{"compound": "3R-MoSSe", "method": "LDA", "V/N [Å³ per atom]": 17.9}
{"compound": "beta-Sn", "method": "MACE-MPA-0 (machine-learned potential)", "V/N [Å³ per atom]": 28.4, "lab value": "volume = 27.05 Å³/atom (diffraction)"}
{"compound": "Ni2Si2Y", "space_group": "I4/mmm", "method": "LDA", "V/N [Å³ per atom]": 14.1, "lab value": "volume = 14.97 Å³/atom (diffraction)"}
{"compound": "NbO4Y", "space_group": "P2/c", "method": "PBEsol", "V/N [Å³ per atom]": 11.9, "lab value": "NbO4Y (C2/c): volume = 12.36 Å³/atom (diffraction)"}
{"compound": "O2Si", "space_group": "C222_1", "method": "MACE-MPA-0 (machine-learned potential)", "V/N [Å³ per atom]": 15.8, "lab value": "volume = 15.08 Å³/atom (diffraction)"}
{"compound": "LiNaNbO6Ta", "space_group": "R3", "method": "PBEsol", "V/N [Å³ per atom]": 11.3}
{"compound": "Cd2MgSe3TeZn", "space_group": "P1", "method": "PBEsol", "V/N [Å³ per atom]": 27.5}
{"compound": "C10Si8SnTi", "space_group": "R3m", "method": "PET-OMat-S+D3(BJ) (machine-learned potential)", "V/N [Å³ per atom]": 11.1}
{"compound": "rhombohedral Sb", "method": "PET-MAD-S 1.6 (machine-learned potential)", "V/N [Å³ per atom]": 31.7, "lab value": "volume = 29.99 Å³/atom (78 K, diffraction)"}
{"compound": "Cd3Ir3La2Th", "space_group": "Amm2", "method": "PBEsol", "V/N [Å³ per atom]": 22.1}
{"compound": "Al", "space_group": "Fm-3m", "method": "WC", "V/N [Å³ per atom]": 16.3, "lab value": "volume = 16.41 Å³/atom (diffraction)"}
{"compound": "ordered Si0.5Sn0.5", "space_group": "P-6m2", "method": "PBEsol", "V/N [Å³ per atom]": 26.8}